Computed values

ZnSbSe [#31] was studied in r2SCAN, where its ΔE_f equals -0.19 eV per atom.
InO [#139] (at 4 gigapascals) was studied in mBEEF, where its calculated bandgap energy equals 1.21 eV.
B3N2P [#119] (uniaxial strain ∥ [110]: -1.6%) was studied in r²SCANh, where its calculated lowest direct bandgap equals 2.530 eV.
TaWMo2P4 [Fmm2] was studied in HSE06, where its electronic density of states near the Fermi level (within about 0.2 eV) equals 0.313 states/eV per atom.
Within WC, TaNiSi [P-62m] is found to have an electronic density of states near the Fermi level (within about 0.2 eV) of 0.748 states/eV per atom.
Mn2GeSe4 [#65] (constrained to the Mn2SnSe4 lattice) was studied in PBEsol (remark: without LO-TO splitting), where its highest phonon wavenumber at q = 0 (without LO–TO splitting) equals 230 cm⁻¹.
Mn2SnS4 [#65] (applied [010]–[100] shear of +2.25%) was studied in AM05, where its net magnetic moment μ equals 0.00 μB per atom.
LaCu2AsP [#107] was studied in SevenNet-0 (machine-learned potential) (remark: doubtful: it relaxed to a cell whose proportions differ from the given one's by over 8%), where its lowest optical phonon frequency at Γ (imaginary shown as negative) equals 29.24 cm⁻¹.
Mg2GeZn2O5 [R3m] was studied in r2SCAN, where its ΔE_f equals -1.85 eV per atom.
ordered CdSn0.5Ge0.5N2 [#82] was studied in HSE06, where its incompressibility equals 150 GPa.
Within r2SCAN, RuO2 [#58] (constrained to the RuN2 lattice) is found to have an electronic density of states near the Fermi level (within about 0.4 eV) of 0.618 states/eV per atom and an ω_max(Γ) of the simulation cell of 821.0 cm⁻¹.
Within LDA, Ta3Cr [#223] (constrained to the Mo3Cr lattice) is found to have an electronic density of states near the Fermi level (within about 0.2 eV) of 1.199 states/eV per atom and a highest spin moment of any atom of 0.000 Bohr magnetons.
Within HSE12, MgScHf [#156] (remark: without LO-TO splitting) is found to have a highest phonon wavenumber at q = 0 (without LO–TO splitting) of 233 cm⁻¹.
ordered Pb2CdS1.5Se1.5 [#12] was studied in HSE06, where its calculated lowest direct bandgap equals 1.175 eV.
Within SevenNet-0 (machine-learned potential), AlBiO4 [#152] is found to have an atomic volume of 16.2 Å³/atom.
Within SevenNet-0 (machine-learned potential), Sc4ZrN4 [#87] is found to have a ΔE_f of -1.74 eV per atom.
Li2MgTiSe4 [#10] was studied in PBEsol (remark: without LO-TO splitting), where its highest phonon wavenumber at q = 0 (without LO–TO splitting) equals 316 cm⁻¹.
VCo3S4 [#215] (constrained to the VCo3Se4 lattice) was studied in HSE06 (remark: without LO-TO splitting), where its highest phonon wavenumber at q = 0 (without LO–TO splitting) equals 464 cm⁻¹.
Within PBEsol, zinc-blende BP [#216] (ε = +2% along [110], all other strain components zero) is found to have a lowest optical phonon frequency at Γ (imaginary shown as negative) of 781.9 cm⁻¹, a mean clamped-ion dielectric constant of 9.359 and a static refractive index n(0) averaged over directions of 3.059. Experimentally, unstrained BP (F-43m) has a refractive index of 2.98 (single crystal, Brewster angle at 778 nm). Experimentally, unstrained BP (zinc-blende, F-43m) has an electronic permittivity of 8.2.
Within r2SCAN, ordered YScSe1.5S0.5 [#6] (-1% equibiaxial strain in (001)) is found to have a lowest optical phonon frequency at Γ (imaginary shown as negative) of 100.9 cm⁻¹.
Within HSE06, Mg2Pd3Sb [#164] (+1.2% equibiaxial strain in (0001)) is found to have a calculated bandgap energy of 0.00 eV.
Within PBEsol, LuPO4 [#125] is found to have a mean clamped-ion dielectric constant of 3.781, a static refractive index n(0) averaged over directions of 1.944 and a birefringence n_∥ − n_⊥ relative to the optic axis of -0.016. Measurements on LuPO4 (I41/amd) find a refractive index of 1.855 (at 589 nm, along c).
Within r²SCAN+D3(BJ)-ATM, CuAl3As2Te2 [#115] is found to have a lowest optical phonon frequency at Γ (imaginary shown as negative) of 53.73 cm⁻¹.
HfZr2Se6 [#148] was studied in r²SCAN+D3(BJ), where its ΔE_f equals -1.57 eV per atom.